| Compound | Space group | System | Functional | Remark | Result | expt. |
|---|---|---|---|---|---|---|
| monoclinic PdAuCu$_{3}$ | C2/c | applied [010]–[100] shear of +1.5% | HSE06 | - | calculated E$_{g}$ 0.00 eV | - |
| Hg2Cd3Te5 | R3m | +2% biaxial strain in the (11-20) plane, other dimensions held | HSE06 | - | calculated direct band gap 0.542 eV; energy difference ΔE with respect to the unstrained lattice 7.259 meV per atom; average in-plane stress (tensile positive) 1.691 GPa | - |
| In3AlN2As2 | P3m1 | - | MACE-MPA-0 (machine-learned potential) | - | average volume per atom 20.6 A^3/atom | - |
| tetragonal Zr$_{6}$RuRh | I4/mmm | - | PET-MAD-S 1.6 (machine-learned potential) | - | elastic stiffness constant C$_{44}$ 61.23 GPa; Poisson's ratio (Hill) 0.308; longitudinal sound speed in the polycrystalline material 4.530 km s⁻¹; transverse wave speed c$_{T}$ in a polycrystalline solid 2.385 km s⁻¹; Debye characteristic temperature from elastic data 290.7 K | - |
| rhombohedral MoCo$_{3}$ | R$\bar{3}$m | in the unit cell of TaCo$_{3}$ | PBEsol | - | mean density of states in a window of roughly ±0.4 eV centred on E$_{F}$ 0.982 states/eV per atom; spin polarization around the Fermi energy -4.91 %; largest local magnetic moment (spin contribution) 0.392 Bohr magnetons | - |
| Rb2AgYF6 | Fm-3m | - | B3LYP | - | calculated E$_{g}$ 5.06 eV | - |
| tetragonal Rh$_{4}$Ru$_{5}$ | I4/mmm | - | PBEsol | - | mean density of states in a window of roughly ±0.2 eV centred on E$_{F}$ 0.982 states/eV per atom | - |
| monoclinic Ir$_{2}$Tl$_{5}$ | C2/c | - | r2SCAN | - | mean radius of the first coordination shell around the thallium site 3.266 Å | - |
| 2H-CuAlO$_{2}$ | P6$_{3}$/mmc | uniaxial [11$\bar{2}$0] strain of +0.8% | mTASK | doubtful | hole effective mass (harmonic mean over directions) 8.613 m0 | unstrained CuAlO2 (delafossite 3R, R-3m): hole mass 0.9 m_e (single crystal, in the basal plane, 300 K, ARPES) |
| LiInO2 | R-3m | - | HSE06 | - | calculated E$_{g}$ 3.36 eV | LiInO2 (tetragonal, I41/amd): band gap 4.0 eV (powder, UV-vis diffuse reflectance) |
| trigonal Ti$_{2}$Si$_{2}$CrC$_{5}$ | P3m1 | - | r2SCAN | - | total magnetic moment per atom 0.20 μ_B/atom | - |
| orthorhombic ScSe$_{3}$ | Cmcm | - | r2SCAN+D3(BJ) | - | E$_{f}$ -1.17 eV/atom | - |
| orthorhombic RbScGaF$_{7}$ | Immm | - | SevenNet-l3i5+D3(BJ) (machine-learned potential) | - | transverse wave speed c$_{T}$ in a polycrystalline solid 2.996 km s⁻¹; Debye characteristic temperature from elastic data 416.4 K | - |
| orthorhombic CdPb$_{3}$S$_{3}$Se | Pmmm | - | r2SCAN | - | calculated E$_{g}$ 0.33 eV | - |
| Pb6SSeTe4 | Cm | (100) plane strained biaxially by -1% | HSE06 | - | lattice parameter a 19.65 Å; unit cell dimension b 4.454 Å; c-axis lattice parameter 8.999 Å; mass density 8.075 g/cm³; mean NN distance 3.080 Å; minimum first-shell distance around Se 3.039 Å | - |
| tetragonal AgBiTe$_{2}$ | P4/mmm | - | PET-OMAD-S (machine-learned potential) | - | E$_{f}$ -0.04 eV/atom | - |
| trigonal RbCrS$_{2}$O$_{8}$ | P$\bar{3}$ | applied [0001]–[1$\bar{1}$00] shear of +2.4% | PBEsol | - | largest local magnetic moment (spin contribution) 2.766 Bohr magnetons; energy difference ΔE with respect to the unstrained lattice 0.547 meV per atom; τ 0.523 GPa | - |
| tetragonal Zn$_{4}$Cu$_{3}$ | I4/mmm | - | HSE12s | doubtful: it relaxed to a cell whose proportions differ from the given one's by over 8% | mean density of states in a window of roughly ±0.2 eV centred on E$_{F}$ 0.191 states/eV per atom | - |
| cubic Ni$_{2}$Si | Fm$\bar{3}$m | in the unit cell of Pd$_{2}$Si | optB86b-vdW | - | total magnetic moment per atom 0.00 μ_B/atom | - |
| monoclinic AgPtCu$_{2}$ | P2/c | +2% biaxial strain in (001), no Poisson relaxation | PBEsol | - | mean density of states in a window of roughly ±0.2 eV centred on E$_{F}$ 0.390 states/eV per atom; energy difference ΔE with respect to the unstrained lattice 12.05 meV per atom; average in-plane stress (tensile positive) 6.854 GPa | - |
| tetragonal YNbO$_{4}$ | I4$_{1}$/a | +1% (001) biaxial strain | HSE06 | - | onset energy of strong light absorption (abs. coeff. 10/μm) 5.771 eV; reflectivity at 589 nm 12.67 %; index of refraction at 589 nm 2.105; Im(ñ) at 589 nm 0.000; index of refraction at 193 nm 2.894; Im(ñ) at 193 nm 0.864 | - |
| trigonal SiSe$_{2}$ | P$\bar{3}$m1 | +2.25% biaxial strain in (0001), no Poisson relaxation | LDA (VWN) | - | hole effective mass (harmonic mean over directions) 0.409 m0 | - |
| C31H19N3 | Cc | at 3 GPa | HSE06+D3(BJ) | - | calculated E$_{g}$ 2.89 eV | - |
| tetragonal Hf$_{4}$NbN$_{4}$ | I4/m | under 20 GPa | revTPSS | - | mean density of states in a window of roughly ±0.2 eV centred on E$_{F}$ 0.309 states/eV per atom | - |